Computed values

Q: What does PET-OMat-S+D3(BJ) (machine-learned potential) give for CdCl2-type nickel dichloride (under 3 GPa pressure)?
A: The lowest optical phonon at the zone centre (negative if imaginary) is 186.3 cm⁻¹.

Q: What does PBE give for WCrO4 (P-42_1m, No. 113)?
A: The theoretical smallest direct gap is 0.308 eV.

Task: estimate the PBEsol result for BaMoP2O8 (C2/m) (+2% biaxial strain in the (001) plane, other dimensions held) (remark: doubtful).
Answer: density of states within about 0.4 eV of the Fermi level 0.237 states/eV per atom and spin polarisation near the Fermi level 99.05 %

Task: estimate the r2SCAN result for MgCdZn2O4 (P3m1, No. 156).
Answer: volume 13 Å³/atom

Q: What does LDA give for CoPdSi4 (P4/mmm, No. 123)?
A: The formation energy is -0.5 eV/atom.

Q: What does MACE-MPA-0 (machine-learned potential) give for Ti3W2Si3 (P63/mcm)?
A: The bulk modulus is 200 GPa.

Task: estimate the SevenNet-l3i5 (machine-learned potential) result for MgZnSiO4 (I2_12_12_1, No. 24).
Answer: volume 12 Å³/atom

Task: estimate the PBEsol result for TiYAl2O6 (P-3m1).
Answer: theoretical band gap 0.0 eV

Q: What does ADP (force field) give for TaCu (Pm-3m, No. 221) (initial space group P4/mmm)?
A: The bulk modulus is 369 GPa.

Task: estimate the r2SCAN result for HfGeTi2O8 (Pmm2, No. 25) (remark: doubtful: it includes the strain energy of another functional's geometry).
Answer: formation energy -2.9 eV/atom

Q: What does PET-MAD-S 1.6 (machine-learned potential) give for Hf2Mo2C3N (R3m, No. 160)?
A: The volume is 11 Å³/atom.

In the lab, LiAlO2 (P41212) shows a volume of 10.43 Å³/atom (345 K, diffraction).
Q: What does PBE give for LiAlO2 (P3m1)?
A: The volume is 10 Å³/atom.

When unstrained BaTiO3 (Pm-3m) is measured, the volume is 12.89 Å³/atom (diffraction).
Q: What does LDA give for cubic perovskite barium titanium oxide (+1% axial strain in the [001] direction)?
A: The volume is 12 Å³/atom.

In experiments on unstrained CsMn2P2 (I4/mmm), a = 4.074, c = 14.12 Å (10 K, X-ray powder diffraction).
Task: estimate the PBE result for CsMn2P2 (I4/mmm, No. 139) (-0.75% biaxial strain parallel to (110)).
Answer: lattice constant a 3.807 Å, lattice constant c 14.68 Å, density 4.756 g/cm³, mean distance to the nearest neighbour 2.541 Å, shortest distance from Mn to its first shell of neighbours 2.271 Å and longest distance from Mn to its first shell of neighbours 2.271 Å

Task: estimate the PBEsol result for La2Zr2O7 (Fd-3m) (-0.8% uniaxial strain along [001]).
Answer: theoretical smallest direct gap 3.813 eV

Task: estimate the PBEsol result for delafossite copper(I) aluminate (R-3m, No. 166).
Answer: mean electron effective mass 0.68 m_e

Task: estimate the PET-OMat-S (machine-learned potential) result for CsRbTeI6 (F-43m, No. 216).
Answer: shear modulus (Hill average) 4.44 GPa, Young's modulus (Hill average) 11.04 GPa, elastic constant C11 11.82 GPa, elastic constant C12 4.82 GPa and elastic constant C44 5.21 GPa

Task: estimate the PET-OMat-S (machine-learned potential) result for CoCu (Pmm2).
Answer: formation energy 0.1 eV/atom

Q: What does MACE-MPA-0+D3(BJ) (machine-learned potential) give for Al4AsN3 (P-43m, No. 215)?
A: The bulk modulus is 162 GPa.

Q: What does PET-MAD-S 1.6 (machine-learned potential) give for TaMoCSi (R3m, No. 160)?
A: The formation energy is -0.3 eV/atom.

Task: estimate the PBEsol result for Cr2VAs2I2 (C2/m, No. 12) (+2.4% axial strain in the [001] direction).
Answer: longest distance from As to its first shell of neighbours 2.497 Å and mean transverse strain -0.459 %

Q: What does EAM (force field) give for Fe3CoPt4Ni4 (Pmm2, No. 25) (+1% axial strain in the [100] direction)?
A: The volume is 12 Å³/atom.

Task: estimate the rev-vdW-DF2 result for Ag4Cu3Al3 (Amm2) (at 10 GPa).
Answer: volume 14 Å³/atom

Task: estimate the MACE-MPA-0 (machine-learned potential) result for Li6O2ClBr (P4/mmm) (+2.4% uniaxial strain along [001]).
Answer: lowest optical phonon at the zone centre (negative if imaginary) 100.8 cm⁻¹

Task: estimate the PET-OMat-S (machine-learned potential) result for Mn6PtNi5 (P2/m, No. 10).
Answer: bulk modulus 173 GPa

As measured, OsAs2 (Pnnm) has a density of 11.19 g/cm³ (marcasite, from X-ray cell) and a = 5.412, b = 6.19, c = 3.013 Å (diffraction, on the paper's own axes).
Q: What does LDA give for omeiite (OsAs2) (Pnnm)?
A: The density is 11.27 g/cm³, the mean distance to the nearest neighbour is 2.434 Å, the lattice constant a is 5.408 Å, the lattice constant b is 6.172 Å, the lattice constant c is 3.001 Å and the mean distance from the Os site to its 6 nearest neighbours is 2.461 Å.

Task: estimate the PBEsol result for Na2TaNbO6 (P4/mmm) (-4.5% uniaxial strain along [100]).
Answer: theoretical band gap 1.7 eV

Task: estimate the PET-MAD-S 1.6 (machine-learned potential) result for NbSiC2 (P3m1, No. 156).
Answer: lowest optical phonon at the zone centre (negative if imaginary) 107.5 cm⁻¹

Q: What does PBE give for NbMo2 (P-3m1, No. 164)?
A: The lowest optical phonon at the zone centre (negative if imaginary) is 197.7 cm⁻¹.

Task: estimate the HSE06@PBE result for TaNbO5 (C2/m, No. 12) (under 2 GPa pressure).
Answer: theoretical smallest direct gap 3.734 eV

Q: What does SevenNet-0 (machine-learned potential) give for Hf8C5 (R-3m, No. 166) (+2% biaxial strain parallel to (0001))?
A: The volume is 16 Å³/atom.

As measured, LiC (Immm) has a volume of 11.99 Å³/atom (diffraction).
Task: estimate the SCAN result for LiC (Immm, No. 71).
Answer: volume 12 Å³/atom